Calculated properties

As1 Bi1 Lu1 Y1 (No. 160) | DFT (PBE) | lattice constant a 4.221 Å | lattice constant c 21.14 Å | density 8.364 g/cm³ | mean distance to the nearest neighbour 2.950 Å
Ag2 Br1 Cl1 (No. 166) | DFT (PBE) | lattice constant a 4.056 Å | lattice constant c 19.77 Å | density 5.856 g/cm³ | mean distance to the nearest neighbour 2.846 Å
Ba4 Co6 Mo1 O16 (No. 42) | PBE+U | lattice constant a 14.11 Å | lattice constant b 14.12 Å | lattice constant c 9.997 Å
CuPt-ordered Ga2PAs (R3m), +2.25% biaxial strain in the (0001) plane | DFT (PBE) | lattice constant a 4.067 Å | lattice constant c 19.32 Å | density 4.417 g/cm³ | mean distance to the nearest neighbour 2.431 Å | shortest distance from P to its first shell of neighbours 2.388 Å | longest distance from P to its first shell of neighbours 2.460 Å
cubic SrVO3 (Pm-3m) | DFT (PBEsol) | lattice constant a 3.815 Å | density 5.579 g/cm³ | mean distance to the nearest neighbour 2.066 Å | shortest distance from O to its first shell of neighbours 1.908 Å | longest distance from O to its first shell of neighbours 1.908 Å [observed: a = 3.842 Å (powder X-ray diffraction)]
TiSi3O8 (P-4m2) | r2SCAN meta-GGA | lattice constant a 5.377 Å | lattice constant c 7.714 Å | density 1.937 g/cm³ | mean distance to the nearest neighbour 1.625 Å | shortest distance from Ti to its first shell of neighbours 1.787 Å | longest distance from Ti to its first shell of neighbours 1.787 Å
Mg2Cd2SeTe3 (Amm2), -1% uniaxial strain along [001] | DFT (PBE) | lattice constant a 4.585 Å | lattice constant b 9.180 Å | lattice constant c 12.72 Å | density 4.560 g/cm³ | mean distance to the nearest neighbour 2.737 Å | shortest distance from Cd to its first shell of neighbours 2.726 Å
Nb1 O5 Ta1 (No. 8) | r2SCAN meta-GGA | lattice constant a 12.97 Å | lattice constant b 3.835 Å | lattice constant c 3.923 Å | density 6.024 g/cm³ | mean distance to the nearest neighbour 1.876 Å | β of the conventional cell 90.58 °
hexagonal molybdenum phosphide, -1.6% uniaxial strain parallel to [0001] | DFT-LDA | lattice constant a 3.215 Å | lattice constant c 3.110 Å | density 7.568 g/cm³ | mean distance to the nearest neighbour 2.422 Å | shortest distance from P to its first shell of neighbours 2.422 Å | longest distance from P to its first shell of neighbours 2.422 Å [observed: unstrained MoP (P-6m2): density 7.34 g/cm³; unstrained MoP (hP2, P-6m2): a = 3.23 Å]
indium(I) bromide (InBr) (No. 63), P = 3 GPa | r2SCAN meta-GGA | lattice constant a 4.401 Å | lattice constant b 11.89 Å | lattice constant c 4.414 Å | density 5.601 g/cm³ | mean distance to the nearest neighbour 2.953 Å | shortest distance from Br to its first shell of neighbours 2.953 Å [observed: InBr (Cmcm): a = 4.46, b = 12.39, c = 4.73 Å (diffraction, on the paper's own axes); InBr (orthorhombic, Cmcm) at ambient pressure: density 4.96 g/cm³ (298 K)]
MgZn3O4 (Amm2), +2% uniaxial strain along [100] | DFT (PBEsol) | lattice constant a 3.329 Å | lattice constant b 7.722 Å | lattice constant c 7.719 Å | density 4.761 g/cm³ | mean distance to the nearest neighbour 1.950 Å | shortest distance from Zn to its first shell of neighbours 1.944 Å
Hf1 Se4 Ta1 (No. 164) | rev-vdW-DF2 | lattice constant a 3.606 Å | lattice constant c 12.37 Å | density 8.051 g/cm³ | mean distance to the nearest neighbour 2.639 Å | shortest distance from Ta to its first shell of neighbours 2.628 Å | longest distance from Ta to its first shell of neighbours 2.628 Å